Computed values

compound & symmetry & theory & remark & mean atomic volume [Å^3/atom] & expt. \\
\hline
NbW & Pm-3m, cubic & PW91 & - & 16.9 & - \\
BiSbTe3 & R3m, rhombohedral & r2SCAN+rVV10 & - & 33.9 & - \\
ordered Sn0.25Ge0.75O2 & P2, monoclinic & GGA-PBEsol & - & 9.9 & - \\
zinc metasilicate (ZnSiO3) & C2/m, monoclinic & DFT-LDA & - & 9.2 & ZnSiO3 (C2/c): volume 11.05 Å³/atom (diffraction) \\
Mo2Fe & Fmmm, orthorhombic & PET-OMat-S (machine-learned potential) & - & 14.4 & - \\
ordered WS0.5Se1.5 & C2/m, monoclinic & r2SCAN+D3(BJ) & - & 19.9 & - \\
nickel(II) chromate (NiCrO4) & Cmcm, orthorhombic & GGA-PBEsol & - & 11.1 & volume 11.57 Å³/atom (diffraction) \\
nickel(II) aluminate spinel & - & PET-OMat-S (machine-learned potential) & - & 9.7 & - \\
CdZnTeSe & Pmm2, orthorhombic & GGA-PBE & - & 29.6 & - \\
Ni3Cd2Sn2 & C2/m, monoclinic & GGA-PBE & - & 18.4 & - \\
ordered AuBr0.75Cl0.25 & Imm2, orthorhombic & GGA-PBEsol & - & 27.0 & - \\
InAlGa2P4 & Cm & GFN1-xTB (tight binding) & - & 22.9 & - \\
SnSi3 & C2/m & r²SCAN & - & 23.3 & - \\
Mg3Al & P63/mmc, hexagonal & GGA-PBE & - & 21.0 & - \\
antiperovskite Sc3InC & Pm-3m, cubic & GGA-PBE & - & 18.9 & - \\
Ge & Cmcm & GGA-PBE & - & 24.0 & Ge (Fd-3m): volume 22.64 Å³/atom (298 K, diffraction) \\
CSn7 & P-43m & r²SCAN & - & 29.7 & - \\
Zr6C5N & P-31m, trigonal & MACE-MPA-0 (machine-learned potential) & - & 12.9 & - \\
ordered Si1.5Ge0.5C & C2, monoclinic & GFN1-xTB (tight binding) & doubtful: it relaxed to a cell whose proportions differ from the given one's by over 8% & 14.8 & - \\
La3Te2S & I4/mmm & GGA-PBE & - & 31.7 & - \\
Cr3Mo3Si2 & R32, rhombohedral & GGA-PBE & - & 13.2 & - \\
zinc monoxide (ZnO) & Pm-3n, cubic & PBE+D3(BJ) & - & 14.9 & ZnO (P63mc): volume 11.80 Å³/atom (diffraction) \\
MnFe6 & C2/m, monoclinic & MEAM (force field) & - & 11.9 & - \\
Cd2SnGeO6 & R3 & GGA-PBEsol & - & 11.4 & - \\